LiGaS2 (space group I-42d, no. 122)
functional: rSCAN
theoretical E_gap: 3.61 eV
observed: LiGaS2 (Pna21): band gap 3.93 eV (300 K, optical absorption)

Cu2Ga2SeTe3 (space group Fmm2)
functional: HSE
theoretical E_gap: 0.56 eV

beta-MoSi2
functional: HSE
theoretical E_gap: 0.55 eV

Mo2RhAg5 (space group Amm2)
functional: r²SCAN
theoretical E_gap: 0.00 eV

Si13C (space group Imm2, no. 44)
functional: BLYP
remark: doubtful: the gap is so narrow that the bands may be crossed or inverted
theoretical E_gap: 0.09 eV

Na3TaS4 (space group I-42m)
functional: HSE
theoretical E_gap: 3.78 eV

Rb4RuO4 (space group C2/m, no. 12)
functional: HSE
theoretical E_gap: 1.97 eV

Ga2O2ClBr (space group Pmm2, no. 25)
functional: GW (G0W0 from HSE06)
theoretical E_gap: 5.51 eV

Pt4Ag3 (space group I4/mmm)
functional: HSE
theoretical E_gap: 0.00 eV

Pb4SnS5 (space group R-3m, no. 166), [11-20], [1-100] shear strain component = +2.25%
functional: GW (G0W0 from r2SCAN)
theoretical E_gap: 0.29 eV
observed: unstrained Pb0.8Sn0.2S (alloy, Pnma): band gap 1.22 eV (295 K, diffuse reflectance)

BiVF6 (space group R-3)
functional: HSE
theoretical E_gap: 3.45 eV

Cr8Al (space group C2/m, no. 12), lattice fixed to that of V8Al
functional: GGA-PBEsol
theoretical E_gap: 0.00 eV

Sn2PbCdSe4 (space group Cmmm, no. 65)
functional: N12
theoretical E_gap: 0.00 eV

Na2CN2 (space group C2/m, no. 12), ε_biax = +1% in the (001) plane
functional: SCAN0
remark: doubtful: the differences between the cells may be largely numerical noise or rounding
theoretical E_gap: 5.15 eV

TaC2 (space group P6/mmm, no. 191)
functional: r²SCAN
theoretical E_gap: 0.00 eV

CdZn3SnO6 (space group R3m, no. 160), [1-100], [0001] shear strain component = +2.25%
functional: HSE
theoretical E_gap: 1.31 eV

La2Ir3PdSi4 (space group P-4m2, no. 115)
functional: PBEsol+U
theoretical E_gap: 0.00 eV

MoCo5 (space group Cmmm), +1.5% biaxial strain in the (100) plane
functional: r²SCAN
theoretical E_gap: 0.00 eV

Pt10AlGaAs2 (space group I4/mmm)
functional: HSE
theoretical E_gap: 0.00 eV

ZnSc2SnO6 (space group R3, no. 146), lattice fixed to that of ZnIn2SnO6
functional: DD-r2SCANH
theoretical E_gap: 5.43 eV

Pt5Ag3 (space group Amm2, no. 38)
functional: HSE
theoretical E_gap: 0.00 eV

BaSc4O7 (space group Pmmn, no. 59)
functional: HSE
theoretical E_gap: 5.61 eV

Bi3InSe6 (space group R-3m), R-3m order with 17% unlike pairs
functional: GW (G0W0 from r2SCAN)
theoretical E_gap: 0.89 eV
observed: Bi1.5In0.5Se3 (alloy, R-3m): band gap 0.6 eV (film, optical)

CClP (space group I4mm)
functional: HSE06+D3
theoretical E_gap: 4.44 eV

Ba4Hf3TiO11 (space group P4mm, no. 99)
functional: GGA-PBEsol
theoretical E_gap: 0.00 eV

CdZrO3 (space group Pnma, no. 62), lattice fixed to that of CaZrO3
functional: optB88-vdW
theoretical E_gap: 2.56 eV

Ag5Se2Cl (space group C2/m)
functional: r²SCAN
theoretical E_gap: 1.08 eV

WMo2S6, nanosheet, ε_biax = +4.5% in plane
functional: evGW0@PBEsol
theoretical E_gap: 1.78 eV

ordered Ge0.5Si0.5O2 (space group C2, no. 5)
functional: GGA-PBEsol
theoretical E_gap: 4.31 eV

La2Cu2AlInGa4 (space group Pmm2)
functional: WC+SOC
theoretical E_gap: 0.00 eV

Mg2Zn2S3Te (space group R3m)
functional: GGA-PBEsol
theoretical E_gap: 0.19 eV

B11 TiAg
functional: rev-vdW-DF2
theoretical E_gap: 0.00 eV